Computed values

r2SCAN gives MnHg3Se4 (P-43m) a lattice parameter a of 6.107 angstrom. r2SCAN gives selenium incorporated on the oxygen sublattice (Se_O) (site 1 of 2) in Rh2O3(II)-type Fe2O3 (Pbcn) (1 out of 24) (remark: doubtful: the run may have ended in a false, metastable or unconverged electronic or spin state) a lattice parameter a of 7.488 angstrom, a cell parameter along the b axis of 5.126 angstrom, a c-axis length of 5.276 angstrom, an average distance from the dopant site to its 4 nearest neighbors of 2.370 angstrom and a relative variation of the volume per atom of 1.040 %. HSE06 gives Cd2ZnWO6 (P21/c) a lattice parameter a of 5.364 angstrom, a cell parameter along the b axis of 5.497 angstrom, a c-axis length of 9.457 angstrom, a density ρ of 8.231 g/cm3, a ⟨dNN⟩ of 1.998 angstrom and a β (conventional cell) of 124.4 deg. r2SCAN predicts that SrRuCoAs2 (I-4m2) has a lattice parameter a of 3.967 angstrom and a c-axis length of 12.12 angstrom. r2SCAN predicts that Nb2AuC (P63/mmc) has a lattice parameter a of 3.159 angstrom and a c-axis length of 13.85 angstrom. As measured, it has a = 3.175, c = 14.062 Å (powder, X-ray diffraction). r2SCAN predicts that Re substituting for Bi in MgBi2O6 (P42/mnm) (1 in 8) has a lattice parameter a of 4.836 angstrom, a c-axis length of 9.800 angstrom, an average distance from the dopant site to its 6 nearest neighbors of 1.900 angstrom and a relative variation of the volume per atom of 0.103 %. r2SCAN predicts that Cs2VCl4Br2 (I4/mmm) has a lattice parameter a of 7.460 angstrom and a c-axis length of 10.27 angstrom. r2SCAN gives antimony incorporated on the germanium sublattice (Sb_Ge) (site 1 of 3) in Ge3Si (Pmma) (1 out of 24) a lattice parameter a of 3.974 angstrom, a cell parameter along the b axis of 4.000 angstrom, a c-axis length of 11.28 angstrom, an average distance from the dopant site to its 4 nearest neighbors of 2.629 angstrom and a relative variation of the volume per atom of 1.635 %. r2SCAN predicts that gold incorporated on the platinum sublattice (Au_Pt) (site 1 of 3) in Sr2HfPt4Ge3 (C222) (1 out of 12) has a lattice parameter a of 6.148 angstrom, a cell parameter along the b axis of 6.118 angstrom, an average distance from the dopant site to its 4 nearest neighbors of 2.586 angstrom and a relative variation of the volume per atom of 0.623 %. HSE06 gives MgCd6SeTe6 (R3m) a lattice parameter a of 4.585 angstrom and a c-axis length of 78.60 angstrom. r²SCAN+D3(BJ) predicts that phosphorus incorporated on the tellurium sublattice (P_Te) (site 4 of 4) in Ga8Te4SeS3 (Pm) (1 out of 8) has a lattice parameter a of 6.594 angstrom, a cell parameter along the b axis of 3.831 angstrom, a c-axis length of 16.29 angstrom, an average distance from the dopant site to its 3 nearest neighbors of 2.333 angstrom and a relative variation of the volume per atom of -2.951 %. r2SCAN predicts that V2Ru3Ir3 (Pm) has a lattice parameter a of 5.411 angstrom, a cell parameter along the b axis of 4.280 angstrom and a c-axis length of 5.420 angstrom.